compound  space group  case  observed  theory  result
Mg<sub>3</sub>Ni<sub>2</sub>In<sub>2</sub>  R-3m, #166  -  -  r2SCAN  single-crystal elastic constant C33 108.8 GPa; single-crystal elastic constant C44 32.88 GPa; Poisson's ratio (Hill) 0.309; speed of sound (longitudinal, polycrystalline) 4.592 km s⁻¹; S-wave velocity of the polycrystalline material 2.415 km s⁻¹; Debye temperature (elastic) 309.2 K
Ti<sub>8</sub>In  I4/mmm, #139  -  -  revTPSS  electronic density of states near the Fermi level (within about 0.2 eV) 1.221 states/eV per atom
ScHfNO<sub>2</sub>  I2<sub>1</sub>2<sub>1</sub>2<sub>1</sub>, #24  biaxially strained by +2% in the (001) plane, cell otherwise fixed  -  mBJ  conduction-band effective mass 0.92 m₀
BiSO  I4/mmm  -  -  SevenNet-0 (machine-learned potential)  frequency of the lowest Γ-point optical mode (negative values denote imaginary frequencies) 57.85 cm-1
K<sub>2</sub>O  Pnma, #62  -  -  HSE06  calculated energy gap 3.69 eV
Mo<sub>2</sub>Ga<sub>2</sub>C  P6<sub>3</sub>/mmc, #194  -  -  BEEF-vdW  V/N 14.8 Å³ per atom
Sb<sub>2</sub>Ga<sub>2</sub>P<sub>3</sub>As  P3m1, #156  -  -  PBEsol  formation energy from the elements 0.02 eV/atom
HfZr<sub>4</sub>In  Cmmm, #65  -  -  rev-vdW-DF2  V/N 22.5 Å³ per atom
Ca<sub>5</sub>PdCu<sub>4</sub>  P4/mmm, #123  in the Ca<sub>5</sub>PdAg<sub>4</sub> lattice  -  PBEsol  calculated energy gap 0.00 eV
Li3VO4  I-42m  -  Li3VO4 (Pmn21): optical gap = 3.87 eV (single crystal, UV-visible transmission edge)  HSE06  calculated energy gap 5.70 eV
ScIn2B2N5  R3m  -  -  HSE06  V/N 11.3 Å³ per atom
MgSc<sub>2</sub>Fe  P4/mmm, #123  (001) plane strained biaxially by -1%  -  r2SCAN  electronic density of states near the Fermi level (within about 0.2 eV) 0.337 states/eV per atom; E<sub>strain</sub> 1.788 meV per atom; average in-plane stress (tensile positive) -1.574 GPa
PNi<sub>2</sub>GaO<sub>6</sub>  R3, #146  -  -  HSE06  calculated E<sub>g</sub>^dir 4.037 eV; orientationally averaged effective hole mass (harmonic average) 2.559 m₀; maximum atom-resolved spin moment 1.722 μ_B
FeCo<sub>5</sub>Li<sub>2</sub>  I4/mmm, #139  under uniaxial strain of -0.8% in the [100] direction  -  PBEsol  V/N 10.8 Å³ per atom
Ag<sub>4</sub>SbBi  F-43m, #216  -  -  r2SCAN  formation energy from the elements 0.15 eV/atom
C2As2F12N2Te4  P21/c  at 1 GPa  -  LDA  conduction-band effective mass 1.68 m₀